First-principles data

| compound | symmetry | system | experiment | functional | remark | highest optical phonon frequency at Γ [1/cm] |
|---|---|---|---|---|---|---|
| trigonal Te | P3_121, no. 152 | +0.75% biaxial strain in the (0001) plane | unstrained Te (P3121): highest zone-centre phonon = 141.2 cm⁻¹ (powder, Raman) | SevenNet-l3i5+D3(BJ) (machine-learned potential) | without LO-TO splitting | 104 |